Relaxed structures from a DFT study of Bi on In's site in InSb (F-43m)

They can include metastable forms and reference structures, such as a clean host or a free molecule. Learned potentials proposed many of the starting structures, and made any amorphous part.

A periodic cell (BiIn26Sb27, charge +2), relaxed in r2SCAN+rVV10:
54
Lattice="9.7811 0 -9.7811 0 9.7811 -9.7811 9.7811 9.7811 0" pbc="T T T"
Sb 14.7 14.694 -17.908
Sb 17.877 17.873 -17.878
Sb 11.499 11.502 -17.827
Sb 14.678 11.439 -14.668
Sb 11.436 14.681 -14.666
Sb 17.913 14.683 -14.678
Sb 14.672 17.923 -14.671
Sb 11.408 8.147 -14.637
Sb 8.149 11.399 -14.645
In 6.529 6.532 -13.033
In 9.782 9.779 -13.02
In 13.03 13.03 -13.029
Sb 17.842 11.493 -11.51
Sb 11.466 17.87 -11.466
Sb 11.404 4.915 -11.4
Sb 14.64 8.15 -11.411
Sb 8.147 8.158 -11.409
Sb 4.902 11.408 -11.393
Sb 11.408 11.41 -11.41
Sb 8.155 14.636 -11.418
Sb 14.648 14.693 -11.433
Bi 9.786 0.042 -9.776
In 9.78 6.549 -9.783
In 6.538 9.784 -9.777
In 13.022 9.782 -9.782
In 9.783 13.024 -9.779
In 6.484 3.301 -9.741
In 3.285 6.493 -9.709
Sb 8.152 4.917 -8.166
Sb 11.412 8.155 -8.152
Sb 8.156 11.41 -8.152
Sb 14.654 11.406 -8.166
Sb 4.919 8.155 -8.148
Sb 11.409 14.64 -8.147
In 6.488 0.047 -6.494
In 3.274 3.252 -6.517
In 9.706 3.301 -6.476
In 0.063 6.492 -6.493
In 6.509 6.498 -6.515
In 13.039 6.534 -6.528
In 3.295 9.711 -6.475
In 9.781 9.778 -6.538
In 6.54 13.032 -6.53
Sb 4.89 4.876 -4.891
Sb 8.153 8.142 -4.925
Sb 11.411 11.399 -4.914
In 3.294 0.045 -3.285
In 0.067 3.294 -3.3
In 6.506 3.25 -3.261
In 3.271 6.497 -3.267
In 9.723 6.489 -3.287
In 6.489 9.7 -3.299
In 6.502 6.492 -0.071
In 3.295 3.308 -0.037

A periodic cell (BiIn26Sb27), relaxed in r2SCAN+rVV10 with forces of up to 0.12 eV/Å left:
54
Lattice="9.7811 0 -9.7811 0 9.7811 -9.7811 9.7811 9.7811 0" pbc="T T T"
In 16.278 16.293 -19.498
Sb 11.359 11.391 -17.985
Sb 14.607 14.604 -17.975
Sb 17.756 17.883 -17.711
In 19.519 16.254 -16.273
Sb 11.384 8.118 -14.675
Sb 14.623 11.351 -14.719
Sb 11.37 14.607 -14.732
Sb 17.89 14.619 -14.679
Sb 14.65 17.846 -14.695
Sb 8.129 11.414 -14.635
In 13.021 13.009 -13.09
In 9.852 16.299 -13.06
In 13.067 6.552 -13.03
In 9.783 9.769 -13.04
In 16.307 9.811 -13.033
In 6.569 13.105 -12.997
In 16.307 16.275 -13.038
Sb 11.638 17.886 -11.574
Sb 17.885 11.552 -11.45
Sb 14.667 14.621 -11.453
Sb 11.407 4.921 -11.432
Sb 8.139 8.143 -11.422
Sb 14.697 8.168 -11.384
Sb 4.931 11.417 -11.434
Sb 11.407 11.409 -11.415
Sb 8.193 14.742 -11.371
In 9.775 6.529 -9.784
In 6.522 9.771 -9.779
In 13.04 9.786 -9.777
In 9.784 13.037 -9.778
In 13.075 16.252 -9.82
In 6.474 3.293 -9.744
Sb 8.13 4.922 -8.151
Sb 4.889 8.121 -8.176
Sb 11.407 8.153 -8.154
Sb 8.148 11.409 -8.154
Sb 11.397 14.699 -8.165
Sb 14.638 11.429 -8.13
In 9.713 3.216 -6.56
In 13.005 6.463 -6.557
In 3.204 9.722 -6.576
In 3.258 3.318 -6.515
In 6.534 6.556 -6.491
In 9.787 9.788 -6.519
In 6.47 13.008 -6.543
In 6.414 0.04 -6.419
Sb 4.912 4.912 -4.87
Sb 8.18 8.17 -4.859
Sb 11.431 11.425 -4.913
In 3.368 0.034 -3.362
In 0.03 3.29 -3.303
In 3.219 3.214 -0.073
Bi 9.685 9.605 -0.091

A periodic cell (BiIn26Sb27, charge +1, atomic moments summing to 0.5 μB), relaxed in r2SCAN+rVV10:
54
Lattice="9.7811 0 -9.7811 0 9.7811 -9.7811 9.7811 9.7811 0" pbc="T T T"
Sb 11.477 11.501 -17.862
Sb 14.678 14.677 -17.916
Sb 17.833 17.865 -17.821
Sb 11.409 8.148 -14.654
Sb 8.149 11.407 -14.652
Sb 14.671 11.416 -14.671
Sb 11.421 14.671 -14.673
Sb 17.922 14.674 -14.67
Sb 14.672 17.915 -14.67
In 6.533 6.529 -13.033
In 9.784 9.78 -13.03
In 13.038 13.035 -13.038
Sb 17.859 11.517 -11.485
Sb 11.521 17.864 -11.511
Sb 11.41 4.912 -11.408
Sb 14.66 8.149 -11.408
Sb 8.152 8.157 -11.409
Sb 4.905 11.41 -11.403
Sb 11.411 11.413 -11.412
Sb 8.155 14.662 -11.408
Sb 14.668 14.679 -11.428
In 9.781 6.536 -9.779
In 6.531 9.779 -9.775
In 13.03 9.778 -9.785
In 9.781 13.03 -9.78
In 6.483 3.297 -9.744
In 3.285 6.494 -9.749
Sb 8.148 4.912 -8.155
Sb 4.904 8.149 -8.152
Sb 11.412 8.153 -8.151
Sb 14.653 11.407 -8.157
Sb 11.406 14.66 -8.155
Sb 8.151 11.413 -8.15
In 6.475 0.036 -6.478
In 3.261 3.26 -6.521
In 9.732 3.291 -6.49
In 0.033 6.494 -6.494
In 6.512 6.511 -6.512
In 13.036 6.525 -6.525
In 3.277 9.739 -6.5
In 9.778 9.777 -6.532
In 6.527 13.034 -6.52
Sb 4.889 4.88 -4.891
Sb 8.154 8.147 -4.905
Sb 11.411 11.404 -4.91
In 3.307 0.036 -3.301
In 0.05 3.292 -3.295
In 6.518 3.261 -3.256
In 3.271 6.511 -3.265
In 9.756 6.498 -3.279
In 6.508 9.741 -3.277
In 3.292 3.298 -0.033
In 6.505 6.5 -0.026
Bi 9.775 9.768 -0.006

A periodic cell (BiIn63Sb64, charge +2), relaxed in r2SCAN+rVV10:
128
Lattice="-13.0415 0 13.0415 0 13.0415 13.0415 -13.0415 13.0415 0" pbc="T T T"
In -3.307 3.308 0.043
In -6.529 6.526 0.009
In -9.746 9.743 0.067
In -3.3 0.052 3.295
In -6.533 3.268 3.267
In -0.068 3.31 3.313
In -9.765 6.497 3.277
In -3.279 6.531 3.27
In -12.978 9.742 3.297
In -6.506 9.76 3.278
In -9.735 12.976 3.312
Sb -4.894 4.885 4.888
Sb -8.148 8.141 4.895
Sb -11.409 11.407 4.932
Sb -14.677 14.669 4.927
In -6.521 0.005 6.52
In -9.763 3.266 6.503
In -3.283 3.268 6.538
In -13.028 6.525 6.513
In -6.522 6.508 6.521
In -0.014 6.525 6.527
In -16.299 9.788 6.531
In -9.766 9.757 6.539
In -3.277 9.757 6.5
In -6.52 13.025 6.522
In -9.789 16.302 6.539
In -13.042 13.042 6.56
Sb -4.895 8.142 8.146
Sb -8.152 4.884 8.151
Sb -11.418 8.151 8.16
Sb -14.676 11.411 8.165
Sb -8.158 11.415 8.156
Sb -17.936 14.663 8.16
Sb -11.41 14.675 8.168
Sb -14.668 17.922 8.152
In -9.742 0.051 9.745
In -12.977 3.306 9.73
In -0.061 9.741 9.744
In -3.305 12.969 9.731
In -6.514 3.268 9.775
In -16.299 6.54 9.78
In -9.766 6.53 9.769
In -3.279 6.497 9.764
In -19.552 9.786 9.786
In -13.036 9.789 9.786
In -6.539 9.758 9.764
In -16.299 13.048 9.789
In -9.789 13.034 9.788
In -13.05 16.296 9.789
In -6.54 16.3 9.78
In -9.787 19.55 9.787
Sb -11.412 4.924 11.416
Sb -14.676 8.169 11.409
Sb -8.157 8.153 11.42
Sb -17.923 11.411 11.41
Sb -11.416 11.416 11.416
Sb -4.929 11.406 11.407
Sb -21.167 14.672 11.42
Sb -14.669 14.667 11.416
Sb -8.166 14.675 11.406
Sb -17.931 17.924 11.419
Sb -11.409 17.917 11.409
Sb -14.674 21.151 11.407
Bi -13.042 0.034 13.04
In -9.736 3.312 13
In -6.512 6.528 13.033
In -13.042 6.563 13.041
In -3.293 9.743 12.975
In -16.299 9.791 13.047
In -9.786 9.789 13.035
In -19.527 13.045 13.044
In -13.042 13.043 13.041
In -6.558 13.043 13.039
In -16.295 16.296 13.036
In -9.789 16.294 13.046
In -13.041 19.524 13.041
Sb -14.674 4.924 14.666
Sb -17.929 8.155 14.663
Sb -11.408 8.168 14.674
Sb -21.155 11.41 14.677
Sb -14.667 11.416 14.667
Sb -8.162 11.41 14.673
Sb -17.917 14.676 14.676
Sb -11.414 14.667 14.667
Sb -4.92 14.671 14.664
Sb -14.673 17.917 14.674
Sb -8.155 17.924 14.663
Sb -21.175 17.95 14.698
Sb -17.924 21.197 14.688
Sb -11.408 21.151 14.676
Sb -14.736 24.38 14.739
Sb -24.364 14.763 14.776
In -9.785 6.541 16.303
In -13.048 9.789 16.296
In -6.53 9.786 16.295
In -16.295 13.035 16.294
In -9.787 13.046 16.294
In -19.542 16.302 16.303
In -13.035 16.294 16.293
In -16.294 19.55 16.295
Sb -14.667 8.15 17.922
Sb -17.926 11.415 17.926
Sb -11.408 11.409 17.918
Sb -21.185 14.697 17.944
Sb -14.674 14.675 17.915
Sb -8.151 14.661 17.923
Sb -24.435 17.945 17.944
Sb -17.929 17.942 17.937
Sb -11.417 17.921 17.93
Sb -21.185 21.196 17.936
Sb -14.689 21.195 17.931
Sb -17.936 24.441 17.933
In -13.042 13.041 19.522
In -16.294 16.299 19.545
In -9.783 9.787 19.55
In -19.561 19.566 19.561
Sb -14.672 11.404 21.15
Sb -17.937 14.694 21.184
Sb -11.409 14.668 21.157
Sb -21.192 17.943 21.188
Sb -14.69 17.945 21.181
Sb -24.433 21.194 21.192
Sb -17.937 21.197 21.187
Sb -21.189 24.44 21.191
Sb -14.763 14.76 24.348
Sb -17.949 17.949 24.427
Sb -21.199 21.198 24.436
Sb -24.385 24.378 24.387

A periodic cell (BiIn63Sb64), relaxed in r2SCAN+rVV10:
128
Lattice="-13.0415 0 13.0415 0 13.0415 13.0415 -13.0415 13.0415 0" pbc="T T T"
In -3.292 3.287 0.027
In -3.335 0.014 3.332
In -6.53 3.28 3.269
In -0.043 3.272 3.275
In -9.788 6.551 3.255
In -9.791 13.022 3.25
Sb -4.888 4.907 4.896
Sb -8.149 8.165 4.894
Sb -11.427 11.407 4.887
Sb -14.688 14.67 4.91
In -9.773 3.28 6.514
In -3.264 3.279 6.538
In -6.512 6.54 6.529
In -9.786 9.787 6.524
In -13.052 13.032 6.528
In -6.531 13.025 6.511
In -9.79 16.281 6.508
In -13.042 19.536 6.503
Sb -11.422 8.151 8.143
Sb -14.686 11.402 8.147
Sb -17.938 14.678 8.146
Sb -8.145 4.907 8.154
Sb -4.882 8.171 8.161
Sb -8.157 11.412 8.162
Sb -11.42 14.668 8.152
Sb -14.673 17.943 8.166
In -9.706 0.015 9.708
In -13.017 3.285 9.754
In -6.502 3.281 9.779
In -9.774 6.545 9.775
In -3.243 6.555 9.799
In -13.05 9.777 9.776
In -6.51 9.799 9.797
In -16.311 13.043 9.771
In -9.787 13.045 9.789
In -3.269 13.041 9.774
In -13.043 16.301 9.787
In -6.527 16.285 9.773
Sb -11.41 4.911 11.402
Sb -14.682 8.147 11.404
Sb -8.146 8.16 11.417
Sb -17.934 11.402 11.397
Sb -11.421 11.407 11.41
Sb -4.884 11.424 11.432
Sb -21.17 14.671 11.397
Sb -14.676 14.664 11.407
Sb -8.156 14.675 11.42
Sb -17.916 17.945 11.412
Sb -11.409 17.937 11.409
Sb -14.654 21.222 11.43
In -9.766 3.273 12.998
In -13.047 6.53 13.037
In -16.309 9.777 13.036
In -9.783 9.786 13.044
In -19.553 13.031 13.033
In -13.04 13.043 13.043
In -16.295 16.301 13.04
In -9.783 16.312 13.046
In -19.581 19.537 13.042
In -6.516 19.544 13.036
In -13.035 19.563 13.045
Bi -13.051 26.009 13.03
In -6.53 13.046 13.054
In -16.344 22.788 13.063
Sb -14.681 4.911 14.673
Sb -17.941 8.151 14.663
Sb -11.417 8.154 14.669
Sb -21.195 11.406 14.656
Sb -14.674 11.408 14.664
Sb -8.156 11.414 14.681
Sb -17.929 14.669 14.663
Sb -11.41 14.678 14.673
Sb -4.905 14.679 14.687
Sb -24.402 14.769 14.722
Sb -21.204 17.915 14.662
Sb -14.669 17.935 14.67
Sb -8.159 17.946 14.68
Sb -17.967 21.156 14.677
Sb -11.419 21.219 14.664
Sb -14.835 24.363 14.818
In -16.307 6.546 16.31
In -9.797 6.502 16.287
In -19.559 9.788 16.3
In -13.04 9.788 16.303
In -6.539 9.76 16.298
In -16.293 13.045 16.298
In -9.776 13.055 16.308
In -19.575 16.281 16.292
In -13.036 16.311 16.302
In -16.316 19.546 16.303
In -13.068 22.795 16.333
Sb -14.665 8.16 17.939
Sb -17.921 11.412 17.928
Sb -11.402 11.413 17.93
Sb -21.2 14.646 17.924
Sb -14.662 14.673 17.93
Sb -8.146 14.682 17.938
Sb -24.462 17.914 17.922
Sb -17.943 17.908 17.925
Sb -11.403 17.945 17.926
Sb -21.202 21.164 17.921
Sb -14.684 21.157 17.95
Sb -17.968 24.422 17.953
In -22.824 22.8 19.545
In -16.286 9.798 19.575
In -13.027 13.045 19.558
In -16.31 16.285 19.557
In -19.569 19.54 19.555
In -13.048 19.543 19.567
In -16.31 22.801 19.562
In -19.563 26.075 19.56
Sb -14.651 11.424 21.203
Sb -17.945 14.655 21.18
Sb -11.395 14.68 21.182
Sb -21.198 17.909 21.18
Sb -14.68 17.922 21.184
Sb -24.449 21.157 21.156
Sb -17.937 21.167 21.188
Sb -21.169 24.423 21.157
In -22.819 19.549 22.804
In -16.305 19.545 22.821
In -26.06 22.789 22.784
In -19.562 22.801 22.815
Sb -24.3 24.363 24.291
Sb -14.74 14.777 24.388
Sb -17.942 17.922 24.444
Sb -21.174 21.157 24.44
In -22.79 22.793 26.059

A periodic cell (BiIn63Sb64), relaxed in r2SCAN+rVV10:
128
Lattice="-13.0415 0 13.0415 0 13.0415 13.0415 -13.0415 13.0415 0" pbc="T T T"
In -3.292 3.291 0.016
In -3.304 0.015 3.302
In -6.527 3.279 3.269
In -0.02 3.281 3.28
In -9.78 6.538 3.262
In -13.045 9.739 3.307
In -9.76 13.028 3.283
Sb -4.891 4.904 4.894
Sb -8.149 8.163 4.892
Sb -11.419 11.412 4.894
Sb -14.679 14.676 4.901
In -9.774 3.279 6.517
In -3.266 3.273 6.527
In -13.04 6.511 6.529
In -6.518 6.538 6.525
In -0.009 6.508 6.508
In -9.786 9.789 6.521
In -13.049 13.04 6.526
In -6.525 13.027 6.518
In -9.785 16.284 6.513
Sb -11.414 8.155 8.145
Sb -14.679 11.404 8.148
Sb -17.936 14.674 8.146
Sb -8.148 4.904 8.151
Sb -4.888 8.164 8.155
Sb -8.157 11.411 8.154
Sb -11.418 14.668 8.152
Sb -14.677 17.938 8.156
In -9.736 0.016 9.737
In -13.027 3.294 9.75
In -6.515 3.273 9.776
In -9.78 6.538 9.777
In -3.257 6.537 9.785
In -13.047 9.778 9.779
In -6.525 9.79 9.783
In -16.307 13.042 9.776
In -9.789 13.04 9.782
In -3.292 13.037 9.753
In -13.05 16.302 9.78
In -6.522 16.287 9.779
In -9.781 19.544 9.77
Sb -11.41 4.905 11.405
Sb -14.678 8.146 11.406
Sb -8.15 8.156 11.41
Sb -17.934 11.406 11.404
Sb -11.417 11.406 11.409
Sb -4.895 11.415 11.416
Sb -21.18 14.676 11.404
Sb -14.673 14.665 11.409
Sb -8.16 14.669 11.412
Sb -17.926 17.938 11.406
Sb -11.416 17.928 11.409
Sb -14.666 21.201 11.416
In -9.76 3.285 13.02
In -13.046 6.526 13.04
In -6.534 6.508 13.034
In -22.777 9.741 13.04
In -3.302 9.747 13.043
In -16.306 9.778 13.039
In -9.788 9.78 13.04
In -19.556 13.042 13.037
In -13.044 13.037 13.041
In -6.53 13.045 13.046
In -16.301 16.302 13.034
In -9.783 16.308 13.044
In -13.037 19.566 13.043
In -6.514 19.551 13.043
Bi -13.05 26.063 13.034
Sb -14.678 4.903 14.675
Sb -17.939 8.154 14.669
Sb -11.416 8.15 14.672
Sb -21.188 11.413 14.664
Sb -14.676 11.406 14.668
Sb -8.159 11.41 14.672
Sb -17.927 14.669 14.666
Sb -11.416 14.673 14.667
Sb -4.905 14.679 14.679
Sb -21.185 17.929 14.672
Sb -14.669 17.929 14.665
Sb -8.157 17.94 14.675
Sb -17.956 21.16 14.674
Sb -11.412 21.2 14.671
Sb -24.355 14.766 14.765
Sb -14.788 24.335 14.798
In -16.308 6.537 16.304
In -9.792 6.506 16.292
In -19.562 9.789 16.3
In -13.047 9.782 16.302
In -6.533 9.77 16.299
In -16.3 13.041 16.299
In -9.783 13.052 16.301
In -19.57 16.284 16.298
In -13.038 16.308 16.303
In -16.311 19.541 16.3
Sb -14.675 8.156 17.935
Sb -17.928 11.411 17.928
Sb -11.409 11.412 17.926
Sb -21.183 14.658 17.94
Sb -14.667 14.67 17.925
Sb -8.151 14.679 17.933
Sb -24.453 17.928 17.938
Sb -17.936 17.908 17.927
Sb -11.407 17.94 17.927
Sb -21.199 21.172 17.925
Sb -14.684 21.154 17.949
Sb -17.954 24.436 17.947
In -16.301 9.79 19.563
In -9.784 9.771 19.551
In -13.036 13.046 19.557
In -6.523 13.044 19.558
In -16.305 16.286 19.561
In -19.567 19.541 19.556
In -16.306 22.807 19.565
Sb -14.667 11.417 21.189
Sb -17.95 14.662 21.173
Sb -11.404 14.681 21.181
Sb -21.195 17.909 21.186
Sb -14.678 17.932 21.174
Sb -24.45 21.161 21.167
Sb -17.934 21.17 21.19
Sb -21.174 24.437 21.169
In -13.04 9.747 22.781
In -16.302 19.547 22.823
In -19.559 22.808 22.818
Sb -14.78 14.785 24.344
Sb -24.327 24.338 24.335
Sb -17.948 17.931 24.447
Sb -21.174 21.157 24.44

A periodic cell (BiIn63Sb64, charge +1, atomic moments summing to 0.5 μB), relaxed in r2SCAN+rVV10:
128
Lattice="-13.0415 0 13.0415 0 13.0415 13.0415 -13.0415 13.0415 0" pbc="T T T"
In -3.296 3.298 0.036
In -6.521 6.521 0.006
In -9.746 9.749 0.03
In -3.302 0.041 3.301
In -6.529 3.271 3.265
In -0.043 3.295 3.293
In -9.776 6.521 3.264
In -3.27 6.533 3.268
In -13.01 9.75 3.297
In -6.517 9.778 3.269
In -9.756 13.01 3.288
Sb -4.893 4.894 4.892
Sb -8.149 8.15 4.893
Sb -11.412 11.413 4.907
Sb -14.674 14.673 4.912
In -6.521 0.009 6.521
In -9.775 3.27 6.51
In -3.269 3.271 6.532
In -13.034 6.521 6.521
In -6.523 6.52 6.523
In -0.008 6.519 6.52
In -16.3 9.78 6.528
In -9.774 9.778 6.528
In -3.267 9.777 6.516
In -13.043 13.041 6.538
In -6.521 13.036 6.521
In -9.785 16.295 6.522
Sb -4.892 8.151 8.149
Sb -8.152 4.892 8.151
Sb -11.412 8.155 8.151
Sb -14.674 11.411 8.156
Sb -8.151 11.414 8.153
Sb -17.932 14.673 8.156
Sb -11.412 14.672 8.156
Sb -14.672 17.934 8.157
In -9.739 0.041 9.741
In -12.999 3.297 9.747
In -0.027 9.75 9.746
In -6.513 3.273 9.779
In -16.297 6.524 9.783
In -9.772 6.534 9.775
In -3.264 6.524 9.78
In -19.554 9.78 9.783
In -13.039 9.784 9.783
In -6.524 9.779 9.775
In -16.3 13.046 9.784
In -9.784 13.039 9.783
In -3.286 13.011 9.754
In -13.046 16.3 9.783
In -6.525 16.297 9.781
In -9.781 19.552 9.78
Sb -11.409 4.913 11.411
Sb -14.673 8.157 11.411
Sb -8.147 8.155 11.413
Sb -17.927 11.411 11.41
Sb -11.413 11.413 11.412
Sb -4.902 11.413 11.413
Sb -21.173 14.674 11.414
Sb -14.67 14.67 11.414
Sb -8.155 14.671 11.41
Sb -17.927 17.936 11.415
Sb -11.411 17.927 11.41
Sb -14.667 21.185 11.415
In -9.748 3.298 13.007
In -13.043 6.539 13.041
In -6.52 6.522 13.039
In -16.301 9.784 13.045
In -9.783 9.784 13.038
In -3.292 9.752 13.014
In -19.546 13.041 13.043
In -13.042 13.041 13.042
In -6.537 13.041 13.04
Bi -0.002 13.036 13.038
In -16.299 16.3 13.04
In -9.784 16.299 13.043
In -13.041 19.547 13.042
Sb -14.676 4.913 14.672
Sb -17.934 8.156 14.671
Sb -11.411 8.157 14.671
Sb -21.178 11.413 14.671
Sb -14.67 11.413 14.67
Sb -8.156 11.41 14.671
Sb -17.927 14.673 14.672
Sb -11.413 14.67 14.669
Sb -4.91 14.675 14.671
Sb -21.183 17.939 14.68
Sb -14.671 17.927 14.672
Sb -8.155 17.933 14.669
Sb -17.937 21.183 14.681
Sb -11.413 21.183 14.669
Sb -24.37 14.766 14.757
Sb -14.768 24.366 14.773
In -9.787 6.524 16.299
In -13.045 9.784 16.3
In -6.528 9.78 16.3
In -16.3 13.039 16.299
In -9.783 13.045 16.299
In -19.558 16.298 16.303
In -13.038 16.299 16.3
In -16.3 19.553 16.304
Sb -14.67 8.155 17.932
Sb -17.93 11.414 17.931
Sb -11.409 11.41 17.926
Sb -21.188 14.673 17.936
Sb -14.671 14.671 17.927
Sb -8.152 14.672 17.928
Sb -24.451 17.936 17.937
Sb -17.93 17.926 17.935
Sb -11.412 17.934 17.927
Sb -21.191 21.186 17.932
Sb -14.677 21.183 17.94
Sb -17.942 24.444 17.942
In -13.042 13.04 19.545
In -9.782 9.781 19.555
In -16.297 16.296 19.561
In -19.562 19.556 19.562
Sb -14.67 11.412 21.178
Sb -17.937 14.673 21.187
Sb -11.41 14.673 21.172
Sb -21.193 17.926 21.189
Sb -14.673 17.937 21.185
Sb -24.445 21.181 21.182
Sb -17.932 21.187 21.191
Sb -21.181 24.444 21.182
Sb -14.756 14.771 24.365
Sb -17.941 17.94 24.444
Sb -21.185 21.182 24.443
Sb -24.351 24.365 24.353

A periodic cell (BiIn26Sb27), relaxed in r2SCAN+rVV10:
54
Lattice="9.7811 0 -9.7811 0 9.7811 -9.7811 9.7811 9.7811 0" pbc="T T T"
Sb 14.645 14.648 -17.971
Sb 11.43 11.543 -17.935
Sb 17.743 17.864 -17.847
In 13.105 9.936 -16.25
In 16.292 13.054 -16.32
In 19.463 16.256 -16.223
Sb 11.385 8.213 -14.746
Sb 8.102 11.412 -14.703
Sb 11.403 14.647 -14.724
Sb 14.634 17.911 -14.738
Sb 14.779 11.434 -14.578
Sb 17.924 14.574 -14.598
In 13.012 6.58 -13.104
In 9.751 9.792 -13.071
In 13.036 13.053 -13.063
In 16.279 16.291 -13.087
In 16.474 9.899 -12.885
In 19.478 12.89 -12.919
Sb 11.553 17.846 -11.621
Sb 11.364 4.924 -11.507
Sb 8.12 8.149 -11.455
Sb 14.662 8.198 -11.476
Sb 4.884 11.414 -11.477
Sb 11.388 11.423 -11.45
Sb 8.135 14.678 -11.459
Sb 14.781 14.559 -11.441
Sb 18.29 11.113 -11.084
In 16.456 12.876 -9.881
In 13.162 16.235 -9.893
In 9.754 6.513 -9.821
In 6.508 9.793 -9.821
In 13.019 9.779 -9.82
In 9.766 13.054 -9.814
Bi 0.906 8.81 -8.912
Sb 8.071 4.921 -8.212
Sb 4.833 8.212 -8.188
Sb 11.372 8.157 -8.204
Sb 8.129 11.426 -8.187
Sb 14.604 11.489 -8.234
Sb 11.351 14.774 -8.231
In 12.997 6.513 -6.595
In 6.478 6.582 -6.56
In 9.764 9.788 -6.556
In 12.982 13.141 -6.6
In 9.669 3.316 -6.545
In 16.164 9.879 -6.546
Sb 11.358 11.491 -4.971
Sb 4.858 4.931 -4.94
Sb 8.111 8.2 -4.915
In 9.735 6.509 -3.353
In 13.051 9.876 -3.42
In 6.489 3.295 -3.313
In 3.255 3.317 -0.134
In 6.453 6.502 -0.085

A periodic cell (BiIn26Sb27, charge +2), relaxed in HSE06:
54
Lattice="9.7811 0 -9.7811 0 9.7811 -9.7811 9.7811 9.7811 0" pbc="T T T"
Sb 14.693 14.691 -17.908
Sb 17.89 17.877 -17.891
Sb 11.498 11.494 -17.83
Sb 8.152 11.401 -14.65
Sb 14.677 11.441 -14.668
Sb 11.434 14.685 -14.662
Sb 17.915 14.685 -14.68
Sb 14.672 17.928 -14.671
Sb 11.41 8.148 -14.639
In 6.528 6.537 -13.034
In 9.781 9.78 -13.02
In 13.028 13.033 -13.026
Sb 17.847 11.482 -11.506
Sb 11.451 17.876 -11.455
Sb 11.404 4.91 -11.4
Sb 14.643 8.147 -11.413
Sb 8.147 8.156 -11.409
Sb 4.901 11.406 -11.396
Sb 11.408 11.408 -11.409
Sb 8.151 14.638 -11.415
Sb 14.655 14.689 -11.432
Bi 9.787 0.049 -9.776
In 9.781 6.548 -9.781
In 6.538 9.784 -9.776
In 13.024 9.781 -9.782
In 9.783 13.025 -9.78
In 6.482 3.301 -9.738
In 3.285 6.492 -9.712
Sb 8.154 4.911 -8.164
Sb 11.413 8.153 -8.152
Sb 8.156 11.409 -8.152
Sb 14.657 11.404 -8.164
Sb 4.915 8.152 -8.149
Sb 11.411 14.642 -8.148
In 6.492 0.047 -6.496
In 3.271 3.25 -6.516
In 9.714 3.305 -6.474
In 0.065 6.492 -6.492
In 6.51 6.497 -6.516
In 13.039 6.538 -6.526
In 3.301 9.709 -6.472
In 9.783 9.779 -6.538
In 6.541 13.034 -6.532
Sb 4.889 4.874 -4.891
Sb 8.152 8.143 -4.924
Sb 11.408 11.4 -4.91
In 3.29 0.047 -3.283
In 6.507 3.25 -3.262
In 0.062 3.298 -3.301
In 3.269 6.496 -3.266
In 9.718 6.489 -3.287
In 6.484 9.7 -3.302
In 6.5 6.492 -0.07
In 3.3 3.307 -0.041

A periodic cell (BiIn26Sb27, charge +1, net moment 1 μB), relaxed in HSE06:
54
Lattice="9.7811 0 -9.7811 0 9.7811 -9.7811 9.7811 9.7811 0" pbc="T T T"
Sb 11.477 11.501 -17.862
Sb 14.678 14.677 -17.916
Sb 17.833 17.865 -17.821
Sb 11.409 8.148 -14.654
Sb 8.149 11.407 -14.652
Sb 14.671 11.416 -14.671
Sb 11.421 14.671 -14.673
Sb 17.922 14.674 -14.67
Sb 14.672 17.915 -14.67
In 6.533 6.529 -13.033
In 9.784 9.78 -13.03
In 13.038 13.035 -13.038
Sb 17.859 11.517 -11.485
Sb 11.521 17.864 -11.511
Sb 11.41 4.912 -11.408
Sb 14.66 8.149 -11.408
Sb 8.152 8.157 -11.409
Sb 4.905 11.41 -11.403
Sb 11.411 11.413 -11.412
Sb 8.155 14.662 -11.408
Sb 14.668 14.679 -11.428
In 9.781 6.536 -9.779
In 6.531 9.779 -9.775
In 13.03 9.778 -9.785
In 9.781 13.03 -9.78
In 6.483 3.297 -9.744
In 3.285 6.494 -9.749
Sb 8.148 4.912 -8.155
Sb 4.904 8.149 -8.152
Sb 11.412 8.153 -8.151
Sb 14.653 11.407 -8.157
Sb 11.406 14.66 -8.155
Sb 8.151 11.413 -8.15
In 6.475 0.036 -6.478
In 3.261 3.26 -6.521
In 9.732 3.291 -6.49
In 0.033 6.494 -6.494
In 6.512 6.511 -6.512
In 13.036 6.525 -6.525
In 3.277 9.739 -6.5
In 9.778 9.777 -6.532
In 6.527 13.034 -6.52
Sb 4.889 4.88 -4.891
Sb 8.154 8.147 -4.905
Sb 11.411 11.404 -4.91
In 3.307 0.036 -3.301
In 0.05 3.292 -3.295
In 6.518 3.261 -3.256
In 3.271 6.511 -3.265
In 9.756 6.498 -3.279
In 6.508 9.741 -3.277
In 3.292 3.298 -0.033
In 6.505 6.5 -0.026
Bi 9.775 9.768 -0.006

A periodic cell (BiIn26Sb27), relaxed in HSE06:
54
Lattice="9.7811 0 -9.7811 0 9.7811 -9.7811 9.7811 9.7811 0" pbc="T T T"
In 16.272 16.29 -19.502
Sb 11.366 11.396 -17.978
Sb 14.612 14.607 -17.964
Sb 17.748 17.872 -17.711
In 19.519 16.261 -16.27
Sb 11.386 8.124 -14.674
Sb 14.628 11.355 -14.714
Sb 11.379 14.609 -14.727
Sb 17.896 14.621 -14.676
Sb 14.654 17.855 -14.691
Sb 8.127 11.415 -14.64
In 13.025 13.011 -13.082
In 9.846 16.296 -13.065
In 13.067 6.552 -13.033
In 9.777 9.771 -13.042
In 16.303 9.804 -13.038
In 6.563 13.105 -13.003
In 16.305 16.275 -13.041
Sb 11.64 17.873 -11.584
Sb 17.878 11.544 -11.455
Sb 11.409 4.915 -11.432
Sb 8.139 8.14 -11.423
Sb 14.692 8.165 -11.386
Sb 4.925 11.418 -11.436
Sb 11.403 11.406 -11.416
Sb 14.67 14.623 -11.447
Sb 8.188 14.737 -11.375
In 9.775 6.526 -9.786
In 6.52 9.772 -9.785
In 13.038 9.788 -9.776
In 9.782 13.039 -9.779
In 13.078 16.257 -9.819
In 6.479 3.291 -9.747
Sb 4.89 8.126 -8.173
Sb 11.404 8.152 -8.156
Sb 8.147 11.406 -8.157
Sb 11.395 14.703 -8.165
Sb 8.131 4.916 -8.15
Sb 14.644 11.427 -8.132
In 9.716 3.222 -6.554
In 13.009 6.473 -6.553
In 3.211 9.727 -6.569
In 3.254 3.314 -6.522
In 6.532 6.554 -6.492
In 9.787 9.789 -6.52
In 6.478 13.01 -6.538
In 6.42 0.035 -6.424
Sb 4.905 4.908 -4.875
Sb 8.178 8.167 -4.865
Sb 11.43 11.425 -4.91
In 3.36 0.032 -3.357
In 0.027 3.286 -3.296
In 3.225 3.221 -0.068
Bi 9.69 9.613 -0.088
